InAlTe3 (space group Cmc21) was studied in HSE06+D3(BJ), where its electron effective mass equals 0.46 m0.

PtIrW$_{2}$ (space group Pmmm, orthorhombic) was studied in WC, where its formation energy per atom equals -0.25 eV atom⁻¹.

LiNa$_{3}$Te$_{2}$ (space group P$\bar{4}$m2, tetragonal) was studied in LDA (VWN), where its hole eff. mass (directional harmonic avg.) equals 0.585 m0.

Within GGA-PBEsol, InScN$_{2}$ (space group P$\bar{3}$m1, trigonal) is found to have a formation energy per atom of -0.96 eV atom⁻¹.

ZnLi$_{3}$ (space group P$\bar{6}$m2, hexagonal) was studied in optB86b-vdW, where its formation energy per atom equals -0.03 eV atom⁻¹.

EuLaBa$_{10}$ (space group I4/mmm, tetragonal) was studied in HSE06, where its mean atomic volume equals 62.5 A^3/atom.

Within r²SCAN, Sc$_{4}$Se$_{3}$STe$_{2}$ (space group C2, monoclinic) (+2% (010) biaxial strain, out-of-plane dimension fixed) is found to have a mean nearest-neighbour distance of 2.707 angstrom, a shortest Te nearest-neighbour distance of 2.925 angstrom and a first-shell Te bond distance (max.) of 2.961 angstrom.

IrMoZrTi (space group F$\bar{4}$3m, cubic) (lattice fixed to that of TiTaMoIr) was studied in GGA-PBEsol, where its e-ph coupling constant equals 0.712 and its 300 K electron mean free path equals 5.085 nm.

TlNaSe$_{2}$S (space group Cm, monoclinic) was studied in WC, where its hole eff. mass (directional harmonic avg.) equals 0.333 m0.

Sn$_{2}$NiCo (space group P$\bar{3}$m1, trigonal) was studied in r²SCAN, where its density of states within about 0.2 eV of the Fermi energy equals 0.581 states/eV per atom, its average band velocity magnitude at E$_{F}$ equals 5.904 10⁵ m/s, its unscreened plasma energy averaged over polarisation directions equals 6.096 eV, its ω$_{p}$ (basal plane) equals 6.728 eV, its free-carrier plasma energy in the c direction equals 4.577 eV and its directionally averaged resistivity–mean free path product equals 8.739 10⁻¹⁶ Ω m².

AlGaZnS$_{2}$O$_{2}$ (space group C2, monoclinic) was studied in HSE06, where its average nearest-neighbor distance around S (CN = 3) equals 2.277 angstrom and its average nearest-neighbor distance around O (CN = 3) equals 1.911 angstrom.

rock-salt yttrium mononitride (space group Fm$\bar{3}$m, cubic) was studied in HSE06, where its mean atomic volume equals 14.5 A^3/atom. When YN (Fm-3m) is measured, the volume is 14.65 Å³/atom (diffraction).

Within LDA, Cu4AlGaS6 (space group Cm) (+1.2% biaxial strain in the (001) plane) is found to have a density of states within about 0.4 eV of the Fermi energy of 0.518 states/eV per atom.

Within HSE06, rock-salt silver(I) chloride is found to have a calculated band gap of 2.39 eV. As measured, it has a band gap of 3.0 eV.

Within HSE06, Na2AcYS4 (space group P2/m) (at 6 GPa) is found to have an a of 6.680 angstrom, a unit-cell edge length b of 4.053 angstrom, a cell length c of 7.058 angstrom, a density ρ of 4.548 g/cm^3, a mean nearest-neighbour distance of 2.770 angstrom and a shortest Y nearest-neighbour distance of 2.711 angstrom.

CuGeTe (space group Pmn2$_{1}$, orthorhombic) was studied in r²SCAN+SOC, where its formation energy per atom equals 0.11 eV atom⁻¹.